{"formula": "HfMoO5", "sg": "C2", "case": "under an applied pressure of 8 GPa", "xc": "HSE06@PBE", "calculated Eg (direct) [eV]": 3.820}
{"formula": "RbAu4In2", "sg": "I4/mcm", "case": "-0.8% strain applied along the [001] axis", "xc": "PBEsol", "mean atomic volume [Å3/atom]": 23.0, "lab value": "unstrained RbAu4In2 (I4/mcm): volume = 23.06 Å³/atom (293 K, diffraction)"}
{"formula": "GaAl3N4", "sg": "P3m1", "xc": "PBE0@PBE", "calculated Eg (direct) [eV]": 5.375, "lab value": "GaAl3N4 (alloy, P63mc): band gap = 5.2 eV (film, doped, 295 K, photoluminescence)"}
{"formula": "half-Heusler ErNiSb", "sg": "F-43m", "xc": "PET-OMat-S (machine-learned potential)", "mean atomic volume [Å3/atom]": 20.9, "lab value": "volume = 20.55 Å³/atom (diffraction)"}
{"formula": "NaCl-type VO", "xc": "PBEsol", "mean atomic volume [Å3/atom]": 8.8, "lab value": "volume = 8.74 Å³/atom (diffraction)"}
{"formula": "alpha-cristobalite SiO2", "sg": "P41212", "case": "+2% uniaxial strain along [110]", "xc": "HSE06@PBE", "calculated Eg (direct) [eV]": 7.347, "lab value": "unstrained SiO2 (P42/mnm): optical gap = 8.75 eV (single crystal, 290 K, optical absorption threshold)"}
{"formula": "WC-type TaN", "xc": "PBE", "density of states at the Fermi level [states/eV per atom]": 0.032}
{"formula": "BaPbZrHfO6", "sg": "Pmmm", "case": "at the lattice parameters of BaPbZrTiO6", "xc": "PBEsol", "remark": "doubtful", "CBM effective mass [m0]": 0.61}